{"compound": "BiCa4Te2I", "space_group": "No. 139", "method": "DFT-PBEsol", "remark": "doubtful", "mean electronic relative permittivity": 7.991, "long-wavelength refractive index (mean over directions)": 2.827}
{"compound": "GaGeIO6", "space_group": "No. 149", "method": "DFT (r2SCAN)", "mean electronic relative permittivity": 5.034, "long-wavelength refractive index (mean over directions)": 2.244}
{"compound": "ZnSr2O2Br2", "space_group": "No. 12", "system": "under biaxial strain of +1% in the (100) plane, other dimensions fixed", "method": "r2SCAN+D3(BJ)-ATM", "mean electronic relative permittivity": 3.465, "long-wavelength refractive index (mean over directions)": 1.861}
{"compound": "Rb2K2BeP2", "space_group": "R3m", "method": "DFT (r2SCAN)", "mean electronic relative permittivity": 4.020, "long-wavelength refractive index (mean over directions)": 2.005}
{"compound": "InYNa2I6", "space_group": "No. 146", "method": "DFT-PBEsol", "mean electronic relative permittivity": 4.578, "long-wavelength refractive index (mean over directions)": 2.140}
{"compound": "Al3AgAs2Te2", "space_group": "No. 115", "system": "(100) plane strained biaxially by -0.8%", "method": "DFT (r2SCAN)", "remark": "doubtful", "mean electronic relative permittivity": 8.000, "long-wavelength refractive index (mean over directions)": 2.829}
{"compound": "VNa2KSe4", "space_group": "No. 121", "method": "DFT-PBEsol", "remark": "doubtful", "mean electronic relative permittivity": 5.708, "long-wavelength refractive index (mean over directions)": 2.389}
{"compound": "VCsOBrCl3", "space_group": "No. 1", "system": "(100) plane strained biaxially by +1%", "method": "DFT (r2SCAN)", "remark": "doubtful", "mean electronic relative permittivity": 3.228, "long-wavelength refractive index (mean over directions)": 1.797}
{"compound": "IrLiRb2I4Br2", "space_group": "No. 12", "method": "DFT (r2SCAN)", "mean electronic relative permittivity": 3.740, "long-wavelength refractive index (mean over directions)": 1.934}
{"compound": "K4IBrCl2F4", "space_group": "No. 38", "system": "(001) plane strained biaxially by -3%", "method": "GAM", "mean electronic relative permittivity": 2.561, "long-wavelength refractive index (mean over directions)": 1.600}
{"compound": "MgSe", "space_group": "No. 216", "system": "in the unit cell of MgPo", "method": "DFT (r2SCAN)", "mean electronic relative permittivity": 4.413, "long-wavelength refractive index (mean over directions)": 2.101, "birefringence (extraordinary less ordinary index)": 0.000, "measured": "unstrained MgSe (phase not stated): refractive index = 2.44 (at 589 nm); unstrained MgSe (rock salt, Fm-3m): electronic permittivity = 5.9"}
{"compound": "Zr2LiNa3Se6", "space_group": "No. 12", "method": "DFT-PBEsol", "mean electronic relative permittivity": 8.026, "long-wavelength refractive index (mean over directions)": 2.833}
{"compound": "TaRbF6", "space_group": "No. 225", "system": "ε_[111] = +1%, uniaxial", "method": "DFT (r2SCAN)", "mean electronic relative permittivity": 1.656, "long-wavelength refractive index (mean over directions)": 1.287, "birefringence (extraordinary less ordinary index)": 0.001}
{"compound": "LuF3", "space_group": "Pm-3m", "system": "started as Pm-3m", "method": "DFT-PBEsol", "mean electronic relative permittivity": 2.036, "long-wavelength refractive index (mean over directions)": 1.427, "birefringence (extraordinary less ordinary index)": 0.000, "measured": "LuF3 (Pnma): electronic permittivity = 2.529 (along a, 295 K, polarized infrared reflectance), refractive index = 1.525 (at 589 nm)"}
{"compound": "Cd2Cu2KCsS4", "space_group": "No. 35", "method": "DFT-PBEsol", "mean electronic relative permittivity": 5.173, "long-wavelength refractive index (mean over directions)": 2.274}
{"compound": "ordered Mg0.75Hg0.25S", "space_group": "No. 215", "system": "(110) plane strained biaxially by +1%", "method": "EV93", "mean electronic relative permittivity": 4.488, "long-wavelength refractive index (mean over directions)": 2.118}
{"compound": "AlKS2", "space_group": "No. 15", "method": "r2SCAN+D3(BJ)", "mean electronic relative permittivity": 3.275, "long-wavelength refractive index (mean over directions)": 1.810}
{"compound": "AgNO3", "space_group": "No. 167", "system": "+3% [0001]/[11-20] shear strain", "method": "DFT-PBEsol", "mean electronic relative permittivity": 4.079, "long-wavelength refractive index (mean over directions)": 2.020, "measured": "unstrained AgNO3 (Pbca): refractive index = 1.729 (at 589 nm)"}
{"compound": "CsNaPdH2", "space_group": "I4mm", "method": "DFT (r2SCAN)", "remark": "doubtful: two programs disagree under PBEsol", "mean electronic relative permittivity": 6.548, "long-wavelength refractive index (mean over directions)": 2.559}
{"compound": "Zn2SrCs2SeS3", "space_group": "No. 8", "method": "DFT (r2SCAN)", "mean electronic relative permittivity": 4.229, "long-wavelength refractive index (mean over directions)": 2.057}
{"compound": "Sb3AsO4F4", "space_group": "P1", "method": "r2SCAN+D3(BJ)", "remark": "doubtful: it relaxed to a cell whose proportions differ from the given one's by over 8%", "mean electronic relative permittivity": 3.377, "long-wavelength refractive index (mean over directions)": 1.838}
{"compound": "BaAuNaSe2", "space_group": "No. 13", "method": "DFT (r2SCAN)", "mean electronic relative permittivity": 5.077, "long-wavelength refractive index (mean over directions)": 2.253}
{"compound": "CaHOF", "space_group": "No. 160", "method": "DFT-PBEsol", "mean electronic relative permittivity": 2.321, "long-wavelength refractive index (mean over directions)": 1.523, "birefringence (extraordinary less ordinary index)": -0.056}
{"compound": "low quartz (SiO2)", "method": "DFT-PBEsol", "mean electronic relative permittivity": 2.496, "long-wavelength refractive index (mean over directions)": 1.580, "birefringence (extraordinary less ordinary index)": 0.010, "measured": "electronic permittivity = 2.4 (α-quartz), refractive index = 1.54 (quartz, at 633 nm), size of the birefringence = 0.009 (quartz, approximate value)"}
{"compound": "Zn3STeSe", "space_group": "No. 9", "method": "r2SCAN+D4", "mean electronic relative permittivity": 6.658, "long-wavelength refractive index (mean over directions)": 2.580}
{"compound": "ZnAl2O4 spinel", "space_group": "Fd-3m", "method": "DFT-PBEsol", "mean electronic relative permittivity": 3.484, "long-wavelength refractive index (mean over directions)": 1.867, "birefringence (extraordinary less ordinary index)": 0.000, "measured": "refractive index = 1.805 (spinel, at 589 nm, artificial)"}
{"compound": "GaAlSe3", "space_group": "No. 9", "method": "DFT-PBEsol", "mean electronic relative permittivity": 5.800, "long-wavelength refractive index (mean over directions)": 2.408}
{"compound": "BaSr2TiSn2O9", "space_group": "P3m1", "method": "DFT (r2SCAN)", "mean electronic relative permittivity": 4.413, "long-wavelength refractive index (mean over directions)": 2.101, "birefringence (extraordinary less ordinary index)": -0.013}
{"compound": "TaAlO4", "space_group": "No. 12", "system": "in the unit cell of GaTaO4", "method": "r2SCAN+D3(BJ)", "mean electronic relative permittivity": 3.647, "long-wavelength refractive index (mean over directions)": 1.910}
{"compound": "InCd2NaSe3S", "space_group": "No. 8", "method": "DFT (r2SCAN)", "mean electronic relative permittivity": 5.448, "long-wavelength refractive index (mean over directions)": 2.334}
{"compound": "RbK3Ge2As4", "space_group": "No. 8", "method": "DFT-PBEsol", "remark": "doubtful", "mean electronic relative permittivity": 7.192, "long-wavelength refractive index (mean over directions)": 2.682}
{"compound": "MgZn3Se3Te", "space_group": "Amm2", "method": "r2SCAN+D3(BJ)", "mean electronic relative permittivity": 6.153, "long-wavelength refractive index (mean over directions)": 2.480}